Within r²SCAN+rVV10, Rb₂PbZnBr₆ (C2/m) is found to have a heat of formation of -1.40 eV/atom. Within PBEsol+DMFT at 600 K with a fixed double counting, Nb5Ga3 (I4/mcm) (double counting: fixed, kelvin: 600) is found to have a magnetic-ion share of the DMFT DOS at the gap edge where that share is smaller (0 if gapless or if a wide band sets the gap) of 0.0 %. Within r²SCAN+rVV10, T′-La2PdO4 (I4/mmm) is found to have a D_calc of 7.24 g/cm^3 and a cohesive energy (E_coh) of 6.34 eV/atom. When La2PdO4 (I4/mmm) is measured, the density is 7.177 g/cm³ (powder, X-ray). TlSe-type KInS₂ was studied in r²SCAN, where its cell volume per atom equals 25.6 Å³/atom. Experiment gives KInS2 (C2/c) a volume of 27.91 Å³/atom (diffraction). Mn₄Co₂GaGe (C2) was studied in r²SCAN (remark: the magnetic order is undecided), where its site magnetic moment (max.) equals 3.46 μB, its saturation magnetization equals 1.87 T, its abs((N_↑ − N_↓)/(N_↑ + N_↓)) at EF equals 12 % and its energetic preference for ferromagnetism over the lowest-lying alternative ordering equals 0.0 meV per magnetic atom. Within r²SCAN, RbCaIn₂P₃ (P4₂/mmc) is found to have a heat of formation of -0.58 eV/atom. Within r²SCAN, beryllium silicate (Pnnm) is found to have a heat of formation of -2.85 eV/atom. Experimentally, Be2SiO4 (phenakite, R-3) has a formation enthalpy of -2143.1 kJ/mol, or -3.1731 eV/atom (298 K). Within r²SCAN+U fit to orders, CrVWO₆ (P4₂nm) (transition: Néel) is found to have a paramagnetic Curie temperature θp by total-energy mapping of magnetic orders of 61 K, a magnon bandwidth from energy mapping of 50 meV and a magnon speed from a fit to the energies of magnetic configurations of 4.3 km/s. Within r²SCAN, CoAu₂Ga₆ (Immm) is found to have a cell volume per atom of 17.3 Å³/atom. NiFeOF3 (Pmn21) (transition: Néel) was studied in r²SCAN+U fit to orders, where its mean-field Néel temperature T_N from energy mapping equals 622 K, its paramagnetic Curie temperature θp by total-energy mapping of magnetic orders equals -967 K, its magnon bandwidth from energy mapping equals 97 meV and its magnon speed from a fit to the energies of magnetic configurations equals 19.7 km/s. SrNiF₆ (R-3m) was studied in r²SCAN+U, where its D_calc equals 4.48 g/cm^3 and its E_compound − E_competing phases equals -94 meV per atom. Within r²SCAN, LiLuSe2 (R-3m) is found to have a heat of formation of -1.91 eV/atom. wurtzite magnesium sulfide was studied in HSE, where its calculated Eg equals 4.53 eV. Within GGA-PBE, Ti₇Pt₂B₁₀ (Cmmm) is found to have a D_calc of 7.23 g/cm^3, an E_compound − E_competing phases of 35 meV per atom, a cohesive energy (E_coh) of 6.82 eV/atom and a N(EF) of 0.37 per eV per atom. FeS₁₆ (P-4) was studied in GGA-PBE, where its heat of formation equals 0.01 eV/atom. Within r²SCAN+rVV10, UBiPo (I4/mmm) is found to have a D_calc of 11.39 g/cm^3, an E_compound − E_competing phases of 14 meV per atom, a cohesive energy (E_coh) of 4.27 eV/atom and a N(EF) of 0.36 per eV per atom. Ag2CoO2 (P-3m1) was studied in r²SCAN, where its D_calc equals 8.37 g/cm^3, its E_compound − E_competing phases equals 9 meV per atom, its cohesive energy (E_coh) equals 4.02 eV/atom and its N(EF) equals 0.30 per eV per atom. Within r²SCAN+rVV10, NaIrSe₂ (P-3m1) is found to have a D_calc of 7.66 g/cm^3 and a cohesive energy (E_coh) of 4.26 eV/atom. Within r²SCAN+U, Co3Fe2F15 (P1) is found to have a cell volume per atom of 13.9 Å³/atom. Within r²SCAN, TmMgAg₄ (F-43m) (remark: 4f moments left out) is found to have a magnetization M of 0.00 μB per atom. (H₂POF)(PF₃) (P-1) was studied in r²SCAN+rVV10, where its cell volume per atom equals 13.2 Å³/atom. MnFeNi₂Sb₂ (P-4m2) was studied in r²SCAN, where its magnetization M equals 1.43 μB per atom. Within an optimally tuned hybrid (PBE-based), calcite-type scandium borate is found to have a calculated Eg^dir − Eg (optimally tuned hybrid) of 0.00 eV, an optimally tuned short-range exact-exchange fraction of 32.0 % and a WF spread Ω for the orbital used to tune the hybrid of 0.92 Å². Rb₂BaCr₂O₈ (R-3m) was studied in r²SCAN+rVV10, where its calculated Eg equals 3.30 eV.